Calculated properties

compound, space group, case, functional, remark, result, measured
monoclinic platinum diselenide (PtSe2), No. 14, -, r2SCAN+D4, -, computed E_g (direct) 1.43 eV, -
AgScF6, P21/c, -, HSE, -, computed E_g (direct) 2.61 eV, -
cubic Y2O3, Ia-3, -, HSE, -, computed E_g (direct) 5.68 eV, "optical gap 5.61 eV (polycrystal, Tauc analysis of the UV absorption edge)"
triclinic K3Sb4O10(BO3), No. 2, -, HSE, -, computed E_g (direct) 4.07 eV, -
tetragonal barium manganese arsenide (BaMn2As2), No. 139, -, HSE, -, computed E_g (direct) 1.33 eV, -
cubic barium bromide chloride (BaBrCl), No. 216, -, HSE, -, computed E_g (direct) 6.41 eV, -
double perovskite barium samarium tantalate, No. 87, -, HSE, 4f levels left out, computed E_g (direct) 5.14 eV, -
tetragonal Na2CaZrF8, No. 82, -, HSE, -, computed E_g (direct) 8.44 eV, -
trigonal aluminum monosulfide (AlS), No. 164, -, HSE, -, computed E_g (direct) 3.09 eV, -
Ti2SnO6, C2/c, -, HSE, -, computed E_g (direct) 4.30 eV, -
Hg2As3Br, C2/c, -, HSE, -, computed E_g (direct) 1.81 eV; theoretical density 7.44 g/cm3; E_hull (compound itself excluded from the hull) 3 meV per atom, -
monoclinic thallium molybdate (Tl2MoO4), No. 5, -, HSE, -, computed E_g (direct) 4.07 eV, -
K2BiH, Pnma, -, r²SCAN, -, computed E_g (direct) 1.07 eV, -
rhombohedral NaInBr2, No. 166, -, HSE, -, computed E_g (direct) 3.29 eV, -
orthorhombic Rb2PdSe2, No. 71, -, HSE, -, computed E_g (direct) 2.48 eV, -
trigonal Li2Si3B2O10, No. 152, -, PBE0, -, computed E_g (direct) 8.34 eV; theoretical density 2.60 g/cm3, -
rhombohedral BiInSe3, No. 166, no spin, HSE06+D3, -, computed E_g (direct) 0.86 eV; theoretical density 7.24 g/cm3, -
cubic BaPtPH, No. 198, -, HSE, -, computed E_g (direct) 1.32 eV, -
scheelite-type sodium pertechnetate, -, -, HSE, -, computed E_g (direct) 4.11 eV, -
CaB2O4, C2, -, HSE, -, computed E_g (direct) 7.19 eV, -
monoclinic antimony oxychloride (SbOCl), No. 12, -, HSE, -, computed E_g (direct) 3.36 eV, -
cubic rubidium fluoride (RbF), No. 216, -, HSE, -, computed E_g (direct) 6.91 eV, "RbF (NaCl structure, Fm-3m): band gap 10.3 eV"
hexagonal HgGa2Se2, No. 187, -, r2SCAN+rVV10, -, computed E_g (direct) 1.59 eV, -
tetragonal KAuS2, No. 127, -, HSE, -, computed E_g (direct) 2.40 eV, -
rhombohedral ordered Mg0.5Hg0.5O, No. 166, -, HSE, -, computed E_g (direct) 3.76 eV; theoretical density 7.94 g/cm3; E_hull (compound itself excluded from the hull) 16 meV per atom, -
Mg2ZnBN3, Pmmm, -, HSE, -, computed E_g (direct) 2.38 eV, -
cubic perovskite potassium calcium fluoride, -, -, HSE, -, computed E_g (direct) 8.61 eV, KCaF3 (Pnma): band gap 10.86 eV
monoclinic Cu2SiSe3, No. 9, -, HSE, -, computed E_g (direct) 1.40 eV, -
RbY2CuSe4, Cmcm, -, HSE, -, computed E_g (direct) 1.93 eV, -
monoclinic CsHf(OH)5, No. 8, -, HSE, -, computed E_g (direct) 6.44 eV; computed band gap with SOC 6.41 eV, -
monoclinic Na3LuSi2O6(OH)2, No. 15, -, r²SCAN, -, computed E_g (direct) 4.70 eV, -
rhombohedral CsBaF3, No. 161, -, HSE, -, computed E_g (direct) 7.64 eV, -